With HSE06@PBE, we obtain for HCdOCl (No. 186) a calculated electronic band gap of 3.84 eV.

With mBJ, we obtain for Sr2HfSnS6 (P-3m1) an effective mass of electrons of 0.43 m₀.

With DFT-PBE, we obtain for Cu2InSb (No. 51) an average volume per atom of 19.5 Å3/atom.

With revPBE+D3(BJ), we obtain for AuBiSe2 (No. 156) an average volume per atom of 27.5 Å3/atom.

Calculations on SrIr2 (Fd-3m) (-3.6% uniaxial strain along [111]) with DFT-PBEsol (remark: doubtful: the average over energy may be far from the value at the Fermi level itself, and can even change the other way) yield an electronic DOS in a window of about ±0.2 eV centered on the Fermi energy of 1.062 states/eV per atom.

With DFT-PBEsol, we obtain for alpha-quartz silica (No. 154) (under 6 GPa) a lattice constant a of 4.713 angstrom, a c of 5.280 angstrom, a density of 2.947 g/cm³, a ⟨dNN⟩ of 1.615 angstrom, a shortest O nearest-neighbour distance of 1.615 angstrom and a maximum distance from O to its first-shell neighbors of 1.623 angstrom. In experiments on SiO2 (quartz, P3121) at ambient pressure, a = 4.903, c = 5.393 Å. In experiments on SiO2 (β-quartz (low-temperature form, trigonal), P3121) at ambient pressure, the density is 2.65 g/cm³ (293 K).

With r2SCAN+rVV10, we obtain for Ru2Ge (No. 194) (under 4.5 GPa) a magnetization M of 0.43 μB/atom.

With PBE+D3(BJ), we obtain for GeSc2Se2Te2 (No. 166) (under 3 GPa) an electronic DOS in a window of about ±0.2 eV centered on the Fermi energy of 0.829 states/eV per atom.

With PBE+D3(BJ), we obtain for Mo3ReS8 (Pmm2) (-1.5% uniaxial strain along [100]) an average volume per atom of 17.0 Å3/atom.

Calculations on FeCoNi2 (No. 8) with DFT-PBE yield a calculated electronic band gap of 0.00 eV.

With DFT-r2SCAN, we obtain for Ga3As2Sb (I-4m2) an average volume per atom of 24.7 Å3/atom.

Calculations on tetragonal tungsten disilicide (No. 139) with WC (remark: without LO-TO splitting) yield a highest phonon wavenumber at q = 0 (without LO–TO splitting) of 448 1/cm. As measured, WSi2 (I4/mmm) has a highest zone-centre phonon of 450 cm⁻¹ (film, Raman scattering).

With PET-MAD-S 1.6 (machine-learned potential), we obtain for B3 zinc oxide (-2% equibiaxial strain in (111)) an energy difference ΔE with respect to the unstrained lattice of 7.648 meV per atom and an avg. in-plane stress (+ = tension) of -5.107 GPa.

Calculations on EuGe2-type barium disilicide with PET-OMat-S (machine-learned potential) (remark: without LO-TO splitting) yield a highest phonon wavenumber at q = 0 (without LO–TO splitting) of 387 1/cm. As measured, BaSi2 (orthorhombic, Pnma) has a highest zone-centre phonon of 486 cm⁻¹ (film, Raman microscopy).

With DFT-PBE, we obtain for rutile MoO2 (P42/mnm) a spin polarization near the Fermi level of 42.67 % and a largest local magnetic moment (spin contribution) of 1.648 μ_B.

With DFT (LDA), we obtain for L12 MnPt3 (No. 221) (under 3 GPa) an electronic DOS in a window of about ±0.2 eV centered on the Fermi energy of 0.905 states/eV per atom, a mean Fermi velocity ⟨vF⟩ of 3.733 10⁵ m/s, a spin polarization near the Fermi level of 32.67 % and a largest local magnetic moment (spin contribution) of 3.652 μ_B. When MnPt3 (Cu3Au type, Pm-3m) at ambient pressure is measured, the ordered moment is 3.6 μB (for Mn, 77 K, neutron diffraction and magnetization).